DFT results

double perovskite MoCoBa2O6, +2% equibiaxial strain in (001) by SCAN -> degree of spin polarisation around E_F -100 %, largest on-site spin moment 2.712 Bohr magnetons; vs experiment: unstrained MoCoBa2O6 (Fm-3m): ordered moment = 2 μB (for Co, 4 K, neutron diffraction)